WMo3O12 (space group Pm), +4.5% biaxial strain in the (001) plane | rev-vdW-DF2 | volume 13.1 Å³/atom
rhombohedral LaAlO3 (space group R-3c, rhombohedral) | mBJ | calculated minimum direct band gap 4.542 eV; vs experiment: band gap = 5.6 eV (single crystal, optical measurement)
Mg2TiGeO6 (space group R3, rhombohedral) | r2SCAN+rVV10 | conduction-band effective mass 1.54 m_e
Sb2Te3, freestanding sheet, in-plane strain: -1.5%, biaxial | PBE+D3(BJ) | strain-induced change in total energy 3.694 meV atom⁻¹ | mean normal membrane stress (tension positive) -1.285 N/m